Q: What does r²SCAN give for Si₃C (space group P4̄m2) (+1.2% biaxial strain in the (001) plane)?
A: The cell volume per atom is 14.9 Å^3/atom.

Task: estimate the PET-OMat-S (machine-learned potential) result for Bi3Sb2Te5 (space group R-3m) (at 3 GPa).
Answer: cell volume per atom 30.1 Å^3/atom

Task: estimate the PET-OMat-S (machine-learned potential) result for PbSnSSe (space group Amm2) (at 6 GPa).
Answer: cell volume per atom 24.1 Å^3/atom

Task: estimate the MACE-MPA-0 (machine-learned potential) result for HfZrTi₂O₈ (space group Imm2) (+0.8% biaxial strain in the (001) plane).
Answer: cell volume per atom 12.0 Å^3/atom

Experiment gives TiO2 (I41/amd) a volume of 11.35 Å³/atom (298 K, diffraction).
Task: estimate the PBEsol result for anatase (titania).
Answer: cell volume per atom 11.3 Å^3/atom

Q: What does PET-OMat-S (machine-learned potential) give for PdNiGe₂ (space group Pmn2₁) (-1.2% biaxial strain in the (001) plane)?
A: The cell volume per atom is 15.1 Å^3/atom.

Task: estimate the LDA result for SrRu₂As₂ (space group I4/mmm) (-1% uniaxial strain along [100]).
Answer: cell volume per atom 18.6 Å^3/atom

Q: What does PET-OMat-S+D3(BJ) (machine-learned potential) give for AlB₃N₄ (space group Imm2) (at 4.5 GPa)?
A: The cell volume per atom is 9.3 Å^3/atom.

Task: estimate the PBE+D3(BJ) result for SnZnO₂ (space group P4mm) (at 2 GPa).
Answer: cell volume per atom 14.8 Å^3/atom

In experiments on Rh (Fm-3m), the volume is 13.75 Å³/atom (diffraction).
Task: estimate the PBE result for fcc metallic rhodium.
Answer: cell volume per atom 14.0 Å^3/atom

As measured, unstrained LiCaAlF6 (P-31c) has a volume of 11.63 Å³/atom (diffraction).
Task: estimate the PBEsol result for LiCaAlF6 (space group P-31c) (+0.75% biaxial strain in the (0001) plane).
Answer: cell volume per atom 11.7 Å^3/atom

Task: estimate the PBE+D3 result for InAlP2 (space group P3m1) (+1% biaxial strain in the (0001) plane).
Answer: cell volume per atom 23.5 Å^3/atom

Task: estimate the r²SCAN result for Y₃CF₅ (space group P6̄2m).
Answer: cell volume per atom 14.4 Å^3/atom

Task: estimate the PET-OMat-S (machine-learned potential) result for HfZr2Nb2N5 (space group Immm) (+3% biaxial strain in the (001) plane).
Answer: cell volume per atom 12.0 Å^3/atom

Q: What does PBEsol give for Si₂GeN₄ (space group P2₁/m) (+2% uniaxial strain along [010])?
A: The cell volume per atom is 11.2 Å^3/atom.

When Mg2SiO4 (Pnma) at ambient pressure is measured, the volume is 10.34 Å³/atom (diffraction).
Task: estimate the PET-OMat-S+D3(BJ) (machine-learned potential) result for forsterite (magnesium orthosilicate) (at 2.5 GPa).
Answer: cell volume per atom 10.2 Å^3/atom

Task: estimate the PBE+U result for CsRb2Ni2F9 (space group P63/mmc).
Answer: cell volume per atom 17.6 Å^3/atom

Q: What does PET-OMat-S (machine-learned potential) give for Ta₃BiN₄O₄ (space group Cm)?
A: The cell volume per atom is 14.5 Å^3/atom.

Q: What does LDA give for Pb₃SnO₄ (space group P4mm)?
A: The cell volume per atom is 18.3 Å^3/atom.

Task: estimate the MACE-MPA-0 (machine-learned potential) result for Cr₃SnN (space group R3̄m).
Answer: cell volume per atom 11.7 Å^3/atom

Task: estimate the PET-MAD-S 1.6 (machine-learned potential) result for Co₂InSb (space group P2₁) (+0.75% uniaxial strain along [001]).
Answer: cell volume per atom 15.3 Å^3/atom

Q: What does PBEsol give for CrReS₆ (space group P4/m) (at 20 GPa)?
A: The cell volume per atom is 16.7 Å^3/atom.

As measured, Ni (Fm-3m) has a volume of 10.94 Å³/atom (diffraction).
Task: estimate the PBE result for fcc nickel.
Answer: cell volume per atom 10.9 Å^3/atom

Task: estimate the PBE result for PdAuSn₈ (space group C222) (at 2 GPa).
Answer: cell volume per atom 24.8 Å^3/atom

Q: What does optB88-vdW give for Si₂CSn (space group Pmm2) (at 2.5 GPa)?
A: The cell volume per atom is 17.4 Å^3/atom.

Q: What does PBEsol give for Cd₃Ga₂O₆ (space group R3m)?
A: The cell volume per atom is 13.1 Å^3/atom.

When Au (Fm-3m) is measured, the volume is 16.88 Å³/atom (293 K, diffraction).
Q: What does PBE give for Au (space group Fm-3m)?
A: The cell volume per atom is 18.2 Å^3/atom.

When ZrB2 (P6/mmm) is measured, the volume is 10.18 Å³/atom (diffraction).
Task: estimate the r²SCAN result for AlB2-type zirconium diboride.
Answer: cell volume per atom 10.3 Å^3/atom

Task: estimate the SevenNet-0 (machine-learned potential) result for MnZnTiO₄ (space group Imma) (+0.75% uniaxial strain along [001]).
Answer: cell volume per atom 11.6 Å^3/atom

Task: estimate the LDA result for hafnium ditelluride (space group P3̄m1).
Answer: cell volume per atom 27.6 Å^3/atom

Task: estimate the LDA result for Fe₂PtNi (space group Pmm2) (-1.5% biaxial strain in the (010) plane).
Answer: cell volume per atom 11.6 Å^3/atom

When TiAu (Pm-3m) is measured, the volume is 17.23 Å³/atom (diffraction).
Q: What does MACE-MPA-0 (machine-learned potential) give for B2 TiAu (space group Pm3̄m)?
A: The cell volume per atom is 17.5 Å^3/atom.